DFT results

Compound & Symmetry & Case & Functional & Remark & Result & measured \\
\hline
ε-Cu3Sn & Pmmn & - & LDA & doubtful: it includes the strain energy of another functional's geometry & formation energy per atom 0.0 eV atom⁻¹ & formation enthalpy -32.8 kJ/mol (orthorhombic Cu3Ti type) \\
Ge$_2$NI & Pmn2$_1$ & free-standing 2D crystal, 1 layer & HSE06@PBE & - & calculated band gap E$_g$ 1.4 eV & - \\
MoWS$_4$ & C2/m & free-standing 2D crystal, 2 layers & HSE06 & - & calculated band gap E$_g$ 1.8 eV & MoWS4 (alloy, P63/mmc): optical gap 1.87 eV (1 layer, reflectance contrast at room temperature) \\
CdZnSeTe & P3m1 & Zn-site Ga (Ga$_\text{Zn}$) (next to 1 Se and 3 Te), 1 in 8 & PBE & - & energy of substitution 0.8 eV & - \\
molybdenum(IV) oxide & Fd$\bar{3}$m & - & LDA+U & - & calculated band gap E$_g$ 0.0 eV & - \\
barium disulfide & Cmcm & (001) facet, 6.0 Å film & PBEsol & - & ionization energy 3.9 eV & - \\
CdO & Imm2 & neutral O vacancy, under -1% of biaxial strain in the (110) plane, 32-atom cell, O-rich & PBE & doubtful: it includes the strain energy of another functional's geometry & defect formation energy 2.1 eV & - \\
strontium digallide & P6/mmm & - & PBEsol & - & electronic density of states near the Fermi level (within about 0.4 eV) 0.453 states/eV per atom & - \\
SrAuAs & Cmcm & Si substituting for As, under +3% of biaxial strain in the (10-10) plane (on the ordered crystal's own axes), 1 in 8 & r2SCAN+D3(BJ) & doubtful & total spin magnetic moment of the cell 0.445 Bohr magnetons; largest local magnetic moment (spin contribution) 0.039 Bohr magnetons & - \\
Mn3BiO8 & R-3m & F substituting for O (next to 3 Mn), 1 in 16 & PBE & doubtful & relative variation of the volume per atom 3.078 % & - \\
beta-indium(II) selenide & - & free-standing 2D crystal, 3 layers & revTPSS & - & ionization energy 5.6 eV & - \\
fluorite-type platinum dialuminide & Fm$\bar{3}$m & (111) facet, 3.4 Å film & revPBE & - & surface energy σ 1.1 J m-2 & - \\
In$_2$Ga$_3$As$_5$ & R3m & (11$\bar{2}$0) facet, 6.2 Å film & optB88-vdW & doubtful: it includes the strain energy of another functional's geometry & surface energy σ 0.6 J m-2 & - \\
Zr$_3$WTiC$_5$ & R3m & Zr-site Hf (Hf$_\text{Zr}$) (site 3 of 3), 16.7% Hf & PBE & - & electronic density of states near the Fermi level (within about 0.4 eV) 0.246 states/eV per atom & - \\
CoNiGeSi & P21/m & (001) surface, 5.8 Å film & MACE-MPA-0 (machine-learned potential) & - & surface energy σ 1.4 J m-2 & - \\
BaLaFe$_2$O$_6$ & Fm$\bar{3}$m & - & LDA & - & longitudinal sound speed in the polycrystalline material 6.877 km s⁻¹; transverse sound velocity v$_t$ of the polycrystalline aggregate 3.891 km s⁻¹; θ$_D$^el 579.3 K & - \\